PBE+U predicts that clinopyroxene LiCrGe2O6 (P21/c) has a B_0 of 96 GPa.
revPBE+D3 predicts that C14 HfAl2 (P63/mmc) has a ΔH_f of -0.48 eV per atom.
r2SCAN meta-GGA gives 1T-titanium diselenide a volume per atom of 23.1 Å3/atom. Experiment gives it a volume of 21.80 Å³/atom (diffraction).
optB88-vdW gives antifluorite magnesium plumbide a lattice constant a of 6.882 Å. Experimentally, it has a = 6.836 Å (300 K).
B3LYP predicts that dicalcium cuprate (Immm) has a ΔH_f of -2.41 eV per atom.
BLYP predicts that zirconium germanate (I41/a) has a calculated electronic band gap of 3.66 eV.
rev-vdW-DF2 predicts that YbCl2 (Pbca) has a lattice constant a of 6.611 Å, a unit cell dimension b of 12.873 Å and a c-axis lattice parameter of 6.884 Å. When it is measured, a = 6.7, b = 13.18, c = 6.96 Å (diffraction, on the paper's own axes).
RPBE predicts that perovskite RbMnF3 (Pm-3m) (remark: in its own antiferromagnetic order) has a magnetization M of 0.00 μ_B/atom.